First-principles data

Q: What does r²SCAN give for ordered NiSi0.25Ge0.75 (space group #31) (ε = +3% along [001], all other strain components zero)?
A: The mean nearest-neighbour distance is 2.328 angstrom, the shortest Si–neighbor distance in the first coordination shell is 2.277 angstrom and the distance from Si to its farthest first-shell neighbor is 2.437 angstrom.

Task: estimate the GGA-PBEsol result for KNbS3 (space group #160).
Answer: enthalpy of formation -1.02 eV atom⁻¹

Q: What does GGA-PBEsol give for SrPbTi2O6 (space group #123) (+2% biaxial strain in (001), no Poisson relaxation)?
A: The conduction-band effective mass is 0.61 m0.

Q: What does GGA-PBEsol give for ZrSi5N8 (space group #82)?
A: The conduction-band effective mass is 1.02 m0.

Task: estimate the GGA-PBEsol result for Zr4CN3 (space group #221) (-4.5% biaxial strain in (001), no Poisson relaxation).
Answer: near-Fermi-level density of states (DOS, window half-width ≈ 0.2 eV) 0.263 states/eV per atom and mean in-plane stress (negative in compression) -40.68 GPa

Task: estimate the PET-OMat-S (machine-learned potential) result for Fe6PtPd (space group #123).
Answer: bulk modulus 125 GPa

Task: estimate the GGA-PBEsol result for SrTiO3 (space group P4/mbm).
Answer: atomic volume 11.9 A^3/atom
When SrTiO3 (Pm-3m) is measured, the volume is 11.91 Å³/atom (diffraction).

Task: estimate the PBEsol+D3(BJ) result for a two-dimensional crystal of CdGeSe3 (remark: doubtful).
Answer: work function Φ 6.13 eV

Task: estimate the AM05+U result for K2CaH2Br2 (space group P4/mmm).
Answer: conduction-band effective mass 0.83 m0

Q: What does SevenNet-l3i5+D3(BJ) (machine-learned potential) give for ilmenite-type ZnSnO3 (space group R-3) (+1% biaxial strain in the (10-10) plane)?
A: The atomic volume is 11.8 A^3/atom.

Q: What does r²SCAN give for K2TiF6 (space group #164)?
A: The atomic volume is 14.4 A^3/atom.
In experiments on it, the volume is 14.63 Å³/atom (diffraction).

Q: What does GGA-PBEsol give for YScO3 (space group #156)?
A: The atomic volume is 12.1 A^3/atom.

Q: What does r²SCAN give for pyrite-type PdAs2?
A: The atomic volume is 18.3 A^3/atom.
When PdAs2 (Pa-3) is measured, the volume is 17.87 Å³/atom (diffraction).

Task: estimate the GGA-PBEsol result for FePdCo2 (space group #139).
Answer: near-Fermi-level density of states (DOS, window half-width ≈ 0.2 eV) 0.951 states/eV per atom, mean magnitude of the group velocity on the Fermi surface 3.271 10⁵ m/s, spin polarisation in the vicinity of the Fermi level -69.99 % and largest single-site spin moment (m_max) 2.769 μB

Q: What does LDA give for GeBi4Te7 (space group #164)?
A: The atomic volume is 31.5 A^3/atom.

Task: estimate the SCAN result for Ge2Sn (space group #164).
Answer: near-Fermi-level density of states (DOS, window half-width ≈ 0.2 eV) 0.151 states/eV per atom

Task: estimate the PET-OMAD-S (machine-learned potential) result for Sc2O2S (space group #194) (+1.5% axial strain in the [1-100] direction).
Answer: E(ε) − E(0) 1.480 meV/atom and uniaxial stress σ (positive in tension) 2.385 GPa

Task: estimate the GGA-PBEsol result for ordered Sc0.5Al0.5N (space group #123).
Answer: C33 404.9 GPa and C44 201.4 GPa

Q: What does EAM (force field) give for PtAl4 (space group #87)?
A: The Hill-averaged shear modulus GH is 45.63 GPa, the Young's modulus (Voigt–Reuss–Hill average) is 123.6 GPa, the C11 is 194.0 GPa, the C12 is 108.4 GPa, the C13 is 118.7 GPa and the C33 is 190.1 GPa.

Q: What does r²SCAN give for Li2AgGe (space group #166) (external pressure of 3 GPa)?
A: The atomic volume is 14.5 A^3/atom.
In the lab, Li2AgGe (R-3m) at ambient pressure shows a volume of 15.20 Å³/atom (150 K, diffraction).

Q: What does GGA-PBEsol give for ordered ZnS0.5Se0.5 (space group #115)?
A: The Hill-averaged shear modulus GH is 31.51 GPa, the Young's modulus (Voigt–Reuss–Hill average) is 82.49 GPa, the C11 is 122.7 GPa, the C12 is 34.49 GPa and the C13 is 58.87 GPa.

Q: What does GGA-PBEsol give for MgLa2Ge2 (space group P4/mbm) (on the lattice of MgY2Ge2)?
A: The calculated Eg is 0.00 eV.

Q: What does PET-OMAD-S (machine-learned potential) give for ordered Sn1.5Ge0.5C (space group #186) (-1.5% (11-20) biaxial strain)?
A: The atomic volume is 19.1 A^3/atom.

Q: What does GGA-PBE give for CsAuAgCl3 (space group #40) (+3.6% biaxial strain in (001), no Poisson relaxation)?
A: The calculated minimum direct band gap is 2.061 eV.

Task: estimate the PET-OMAD-S (machine-learned potential) result for rock-salt SnP (space group Fm-3m).
Answer: atomic volume 20.9 A^3/atom

Task: estimate the vdW-DF-cx result for CdZnSc4O8 (space group #216).
Answer: enthalpy of formation -3.14 eV atom⁻¹

Q: What does SevenNet-0 (machine-learned potential) give for NaY3S3TeSe (space group #174)?
A: The atomic volume is 39.5 A^3/atom.

Q: What does optB88-vdW give for WHfCN (space group P4/mmm)?
A: The near-Fermi-level density of states (DOS, window half-width ≈ 0.2 eV) is 0.521 states/eV per atom and the mean magnitude of the group velocity on the Fermi surface is 6.195 10⁵ m/s.

Q: What does PET-OMat-S (machine-learned potential) give for HgCd2S2Se (space group #156)?
A: The bulk modulus is 49 GPa.

Q: What does GGA-PBEsol give for Fe2Co3PtNi2 (space group #47)?
A: The lattice constant a is 3.584 angstrom, the unit-cell edge length b is 3.598 angstrom, the c lattice constant is 6.993 angstrom, the density is 11.07 g/cc, the mean nearest-neighbour distance is 2.469 angstrom and the shortest Ni–neighbor distance in the first coordination shell is 2.460 angstrom.

Q: What does LAK give for SrMgTa2N4 (space group I-4m2)?
A: The near-Fermi-level density of states (DOS, window half-width ≈ 0.2 eV) is 0.339 states/eV per atom.

Q: What does r²SCAN give for a two-dimensional crystal of W2MoS3Se3 (uniaxial strain εyy = +3.6%, y in-plane and ⊥ shortest lattice vector) (remark: doubtful)?
A: The valence band maximum below the vacuum level is 5.52 eV.